Simulation summary

We ran r²SCAN+rVV10 on Cr1 S3 Si1 in R-3, No. 148 (remark: without LO-TO splitting) and found that its ω_max(Γ) is 615 cm⁻¹.
We ran r2SCAN on Ca2 Mo1 N3 in P-1, No. 2 (remark: without LO-TO splitting) and found that its ω_max(Γ) is 900 cm⁻¹.
When In2 Na3 O12 P3 in C2/c, No. 15 is calculated with r2SCAN (remark: without LO-TO splitting), the ω_max(Γ) is 1166 cm⁻¹.
When manganese nitrate in Pa-3, No. 205 is calculated with r²SCAN+U (remark: without LO-TO splitting), the ω_max(Γ) is 1470 cm⁻¹.
We ran r²SCAN+U on B4 Ho2 Ni1 O10 in P21/c, No. 14 (remark: without LO-TO splitting) and found that its ω_max(Γ) is 1146 cm⁻¹.
When NiCoP4O12 in C2/c is calculated with r²SCAN+U (remark: without LO-TO splitting), the ω_max(Γ) is 1340 cm⁻¹.
When P4 Sr3 Zn2 in C2/m, No. 12 is calculated with r2SCAN (remark: without LO-TO splitting), the ω_max(Γ) is 421 cm⁻¹.
We ran r²SCAN+U on NiMnFeO4 in Imma (remark: has imaginary modes; without LO-TO splitting) and found that its ω_max(Γ) is 693 cm⁻¹.
We ran r2SCAN on RbCON4H in P-1 (remark: without LO-TO splitting) and found that its ω_max(Γ) is 2853 cm⁻¹.
When β-pentalithium aluminate is calculated with r2SCAN (remark: without LO-TO splitting), the ω_max(Γ) is 769 cm⁻¹.
We ran r2SCAN on BaMg2(BO3)2 in P-1 (remark: without LO-TO splitting) and found that its ω_max(Γ) is 1317 cm⁻¹.
We ran r2SCAN on tin(IV) fluoride in I41/amd, No. 141 (remark: without LO-TO splitting) and found that its ω_max(Γ) is 589 cm⁻¹.
We ran r²SCAN+rVV10 on defect chalcopyrite zinc indium selenide (remark: without LO-TO splitting) and found that its ω_max(Γ) is 220 cm⁻¹.
We ran r2SCAN on dibarium silicide in Pnma, No. 62 (remark: without LO-TO splitting) and found that its ω_max(Γ) is 215 cm⁻¹.
We ran r²SCAN+rVV10 on Br4 Cs1 Rb1 Zn1 in P21/m, No. 11 (remark: without LO-TO splitting) and found that its ω_max(Γ) is 230 cm⁻¹.
When Be1 Cd1 O2 in I-42d, No. 122 is calculated with r2SCAN (remark: without LO-TO splitting), the ω_max(Γ) is 700 cm⁻¹.
When Al1 F6 In3 in Fmmm, No. 69 is calculated with r2SCAN (remark: has imaginary modes; without LO-TO splitting), the ω_max(Γ) is 541 cm⁻¹.
We ran r2SCAN on silver dichromate in P-1, No. 2 (remark: without LO-TO splitting) and found that its ω_max(Γ) is 979 cm⁻¹.
When D88 Zr5Si3 is calculated with r2SCAN (remark: without LO-TO splitting), the ω_max(Γ) is 367 cm⁻¹.
We ran r²SCAN+rVV10 on orthorhombic antimony selenide (remark: without LO-TO splitting) and found that its ω_max(Γ) is 236 cm⁻¹. In experiments on it, the highest zone-centre phonon is 213 cm⁻¹ (at 300 K, by Raman spectroscopy, on a single crystal).
We ran r2SCAN on Hf2Zn in I4/mmm (remark: without LO-TO splitting) and found that its ω_max(Γ) is 164 cm⁻¹.
When MnC6O6N2H6S2F6 in P-1, No. 2 is calculated with r²SCAN+U+rVV10 (remark: without LO-TO splitting), the ω_max(Γ) is 3147 cm⁻¹.
When Cs1 Fe1 O8 S2 in P-3, No. 147 is calculated with r²SCAN+U (remark: without LO-TO splitting), the ω_max(Γ) is 1265 cm⁻¹.
When HfZr3O8 in P1 is calculated with r2SCAN (remark: without LO-TO splitting), the ω_max(Γ) is 729 cm⁻¹.